DFT results

| Crystal | Symmetry | System | Method | Remark | Result | measured |
|---|---|---|---|---|---|---|
| CsKN16Sc8Zr6 | P2/m | - | r2SCAN meta-GGA | - | density 5.29 g/cm³; energy above competing phases 24 meV/atom; cohesive energy 6.41 eV/atom; states at Fermi level 0.08 per eV per atom | - |
| LiNbO3-type O3PbZn | - | - | r2SCAN, Reuss's bound at 300 K | - | Reuss bulk modulus at 300 K by r2SCAN 139.7 GPa | - |
| H4O3Zn3 | Imm2 | - | r2SCAN meta-GGA | - | formation energy -0.91 eV/atom | - |
| SrBeI4 | P21/c | (001) surface | r2SCAN+rVV10 | - | ionization potential 6.92 eV | - |
| Ba3GaN3 | C2/m | - | r2SCAN meta-GGA | - | density 6.26 g/cm³; energy above competing phases 68 meV/atom; cohesive energy 3.96 eV/atom | - |
| F12GeV2 | P21 | - | r2SCAN+U+rVV10 | - | formation energy -2.81 eV/atom | - |
| lithium hexachlorohafnate (Li2HfCl6) | R-3 | - | HSE06+D3 | - | magnetic moment 0.00 μB/atom | - |
| H3HfNi | Cmcm | - | r2SCAN meta-GGA | - | bulk modulus 172 GPa | - |
| GeO4Sn | P2/c | - | the study of doping limits (r2SCAN, against HSE06's band edges) | - | p-type doping limit above the valence-band top 1.22 eV; n-type doping limit below the conduction-band bottom -1.70 eV | - |
| Fe3Ir2 | C2/m | - | r2SCAN meta-GGA | - | computed band gap 0.00 eV | - |
| HfO6Sn2 | Pmma | - | HSE06 hybrid DFT | - | magnetic moment 0.00 μB/atom | - |
| hafnium titanate (HfTiO4) | P2/c | - | derived from the study of a defect (r2SCAN, against HSE06's band edges), and from the study of self-trapping (r2SCAN, with the carrier's self-interaction removed) | - | cost of replacing a hole by a proton -1.83 eV | - |
| MnFe2B | Pnma | (021) surface | r2SCAN meta-GGA | - | work function 4.28 eV | - |
| RhCu3H | C2/m | - | r2SCAN meta-GGA | - | magnetic moment 0.00 μB/atom | - |
| manganese(II) chromate (MnCrO4) | Cmcm | - | r2SCAN+U | - | formation energy -1.89 eV/atom | - |
| Ba8LiMg2MnMo4O24 | I4/mmm | - | r2SCAN+U | - | bulk modulus 123 GPa | - |
| thallium indium selenide (TlInSe2) | R-3m | - | r2SCAN+rVV10 | - | density 7.42 g/cm³; energy above competing phases 16 meV/atom; cohesive energy 3.25 eV/atom | TlInSe2 (tetragonal, I4/mcm): density 7.18 g/cm³ (single crystal, 293 K) |
| Ge4K3NaO6 | R3 | - | r2SCAN meta-GGA | - | bulk modulus 34 GPa | - |
| GaHf4S8 | R-3m | - | r2SCAN meta-GGA | - | formation energy -1.61 eV/atom | - |
| Cs2LuS8Si2Y | P21 | - | an estimate of Ce³⁺'s light (PBEsol ΔSCF and a learned potential's force constants, scaled to measurement) | - | estimated energy of Ce³⁺'s 5d-4f emission 2.63 eV | - |
| MgNi2O3 | Fm-3m | ion: O, by: vacancy, directions: 1 | a search for hops corrected in HSE06 (with a learned potential, which alone relaxed some or all structures) | here with no correction for the supercell's size | migration barrier for O by vacancies along the easiest path, by HSE06 2.70 eV | - |
| Mg4Re25 | I-43m | - | r2SCAN meta-GGA | - | volume 15.2 Å³/atom | - |
| Ca7MnO32TaW7 | P1 | - | r2SCAN+U+rVV10 | - | formation energy -2.76 eV/atom | - |
| Gd12Al16Hf3O48 | R-3 | - | r2SCAN meta-GGA | the magnetic order is undecided | largest atomic moment 6.87 μB; magnetisation 0.00 T; lead of parallel spins over the best other order 0.0 meV per magnetic atom | - |
| (012)-oriented GaPt surface | Pnma | - | r2SCAN meta-GGA | - | work function 4.49 eV | - |
| Mg4TiMo3O12 | Cm | - | r2SCAN meta-GGA | - | density 4.76 g/cm³; energy above competing phases 25 meV/atom; cohesive energy 5.79 eV/atom | - |
| C8KNb12Se8 | P63/mmc | - | r2SCAN meta-GGA | - | formation energy -0.83 eV/atom | - |
| Ba3PtZrS6 | Cc | - | r2SCAN meta-GGA | - | shear modulus 25 GPa; Young's modulus 63 GPa | - |
| (100)-oriented Ge2Pt2Sm surface | P4/nmm | - | r2SCAN meta-GGA | - | surface energy 1.14 J/m2 | - |
| Ge6Ta5 | P-1 | - | a learned potential, on a structure that the potential relaxed and DFT didn't | - | volume by a learned potential, on a structure that it relaxed and DFT didn't 17.07 Å³ per atom; formation energy by a learned potential, on a structure that it relaxed and DFT didn't -0.145 eV per atom; energy above rivals by a learned potential, on a structure that it relaxed and DFT didn't 212 meV per atom | - |
| Na4S5Zn3 | Pnma | - | r2SCAN meta-GGA | - | formation energy -1.15 eV/atom | - |
| La2ReO4Cl2 | Cmmm | - | r2SCAN+rVV10 | - | magnetic moment 0.00 μB/atom | - |